Simulation summary

We ran HSE06+D3(BJ) on NbSn4S6Se4 (P3m1) and found that its volume is 22.0 Å^3/atom.
We ran GGA-PBEsol on tetragonal Sr2SnO4 (P42/ncm) (+0.5% axial strain in the [001] direction) and found that its optical absorption threshold at 10 per micron is 4.036 eV, its reflectance at 589 nm is 12.58 %, its 589 nm refractive index is 2.099, its Im(ñ) at 589 nm is 0.000, its 193 nm refractive index is 2.276 and its Im(ñ) at 193 nm is 0.945.
When TaMoCo4Al2 (P4/mmm) (+1.5% biaxial strain in the (001) plane, other dimensions held) is calculated with GGA-PBEsol, the average nearest-neighbor distance ⟨d_NN⟩ is 2.554 Å, the min. Mo–1NN distance is 2.549 Å and the largest Mo–ligand distance in the first coordination shell is 2.549 Å.
When trigonal NbPt4SSe9 (P3m1) is calculated with rev-vdW-DF2, the mean density of states in a window of roughly ±0.4 eV centred on E_F is 0.358 states/eV per atom.
We ran sX-LDA on cubic LiNbCoAl (P-43m) and found that its theoretical band gap is 0.00 eV.
When monoclinic Ir3Rh3Pt2Al8 (C2/m) is calculated with LDA+SOC, the theoretical band gap is 0.00 eV.
We ran optB86b-vdW on hexagonal Mn2Co3Si (P63/mmc) (using the Ti2Co3Si cell parameters) and found that its net magnetic moment μ is 1.59 μB/atom.
When Cd5Hg3Se6Te2 (R3m) (+1.5% uniaxial strain along [1-100]) is calculated with HISS, the theoretical smallest valence-to-conduction band gap at the same k-point is 0.499 eV, the energy relative to the unstrained structure is 1.095 meV per atom and the longitudinal stress in uniaxial tension (+) or compression (−) is 0.774 GPa.
When Ca2AuO2Cl (R-3m) (-2% biaxial strain in the (0001) plane) is calculated with rSCAN, the volume is 18.4 Å^3/atom.
When cubic CrFe4Rh (F-43m) (biaxially strained by +2.25% in the (001) plane, cell otherwise fixed) is calculated with r²SCAN (remark: doubtful), the m_L (most magnetic element) is -0.036 μB, the energy relative to the unstrained structure is 15.66 meV per atom and the mean biaxial stress (tension positive) is 7.904 GPa.
We ran r²SCAN on L12 FePd3 (Pm-3m) (spins alternating (111) planes) and found that its mass per unit volume is 10.77 g/cc and its average nearest-neighbor distance ⟨d_NN⟩ is 2.734 Å.
We ran GGA-PBEsol on tetragonal PrRhNiGeSb (P4/nmm) (using the PrRhNiSnSb cell parameters) and found that its theoretical band gap is 0.00 eV.
We ran PET-MAD-S 1.6+D3(BJ) (machine-learned potential) on monoclinic C7H10O5 (P21) (at p = 0.5 GPa) and found that its volume is 8.5 Å^3/atom. In experiments on C7H10O5 (P21) at ambient pressure, the volume is 9.03 Å³/atom (100 K, diffraction).
When orthorhombic SrPbHf2O6 (Pmma) (Pmma ordered phase, 33% dissimilar pairs) is calculated with GGA-PBEsol, the optical absorption threshold at 10 per micron is 4.115 eV, the reflectance at 589 nm is 17.70 %, the 589 nm refractive index is 2.452, the Im(ñ) at 589 nm is 0.000, the 193 nm refractive index is 2.233 and the Im(ñ) at 193 nm is 1.669.
When monoclinic Pb4Hg4Se2Te3S3 (Pm) is calculated with GGA-PBEsol, the mass per unit volume is 8.628 g/cc, the average nearest-neighbor distance ⟨d_NN⟩ is 2.776 Å, the cell parameter a is 7.406 Å, the b-axis length is 4.183 Å, the lattice constant c is 14.31 Å and the β (conventional cell) is 100.1 °.
We ran WC on cubic CaSiO3 perovskite (biaxial ε_∥ = -0.75%, (001) plane) and found that its CBM effective mass is 0.50 m0.
When hexagonal HfTiAl (P63/mmc) is calculated with HSE06, the theoretical band gap is 0.00 eV.
When rhombohedral PtNi2Si4 (R-3m) is calculated with MACE-MPA-0 (machine-learned potential), the frequency of the lowest Γ-point optical mode (negative values denote imaginary frequencies) is 78.15 cm-1.
We ran GGA-PBEsol on orthorhombic SnTe (Pnma) (+0.5% axial strain in the [010] direction) (remark: doubtful: the gap is so narrow that the bands may be crossed or inverted) and found that its theoretical band gap is 0.12 eV. Experimentally, unstrained SnTe (NaCl type, Fm-3m) has a band gap of 0.18 eV (300 K).
We ran LDA+SOC on tetragonal SrRuO3 (I4/mcm) (at p = 1.5 GPa) and found that its mean density of states in a window of roughly ±0.2 eV centred on E_F is 0.726 states/eV per atom, its maximum site-projected spin moment is 0.828 μB and its maximum on-site orbital magnetic moment (absolute value) is 0.014 μB. When SrRuO3 (Pnma) at ambient pressure is measured, the ordered moment is 1.4 μB (for Ru, neutron powder diffraction).
We ran GGA-PBEsol on ilmenite-type CaSnO3 (biaxial ε_∥ = -3%, (0001) plane) and found that its theoretical smallest valence-to-conduction band gap at the same k-point is 3.626 eV.
We ran r²SCAN+D3(BJ) on Hf2SnSe3Te3 (P3m1) (remark: doubtful: the average over energy may be far from the value at the Fermi level itself, and can even change the other way) and found that its mean density of states in a window of roughly ±0.2 eV centred on E_F is 0.170 states/eV per atom.
We ran LDA on C12H4F4Br2O2 (P-1) (remark: doubtful: it includes the strain energy of another functional's geometry) and found that its heat of formation is -0.42 eV per atom.
When tetragonal HfTiMoPd (P4mm) (biaxial ε_∥ = +1.2%, (001) plane) is calculated with LDA+SOC, the mean density of states in a window of roughly ±0.2 eV centred on E_F is 0.698 states/eV per atom and the average v_F is 3.469 10⁵ m/s.
When trigonal Co2Al2Ge (P-3m1) is calculated with r²SCAN-L, the volume is 13.3 Å^3/atom.
When NTe (Cmcm) (started as P21/c) is calculated with r²SCAN+rVV10 (remark: doubtful: two programs disagree under rev-vdW-DF2), the volume is 18.5 Å^3/atom.
We ran GGA-PBEsol on fergusonite LuNbO4 (+1% axial strain in the [010] direction) and found that its directionally averaged hole effective mass (harmonic mean) is 1.745 m0, its energy relative to the unstrained structure is 0.734 meV per atom and its longitudinal stress in uniaxial tension (+) or compression (−) is 1.988 GPa.
When triclinic C14H26NiO6 (P-1) is calculated with HSE06, the maximum site-projected spin moment is 1.726 μB.
When orthorhombic IrCo3Ni (Imm2) is calculated with HSE06 (remark: doubtful: it includes the strain energy of another functional's geometry), the heat of formation is -0.01 eV per atom.
We ran PET-OMAD-S+D3(BJ) (machine-learned potential) on monoclinic ordered RuGe0.5Si0.5 (P21) (biaxial ε_∥ = +2.4%, (010) plane) and found that its energy relative to the unstrained structure is 12.73 meV per atom and its mean biaxial stress (tension positive) is 6.406 GPa.
When orthorhombic Ta3Rh5 (Cmmm) (biaxial ε_∥ = -1.2%, (010) plane) is calculated with mBEEF, the mean density of states in a window of roughly ±0.2 eV centred on E_F is 0.710 states/eV per atom.
When hexagonal RuAl3 (P63/mmc) is calculated with r²SCAN, the theoretical band gap is 0.00 eV.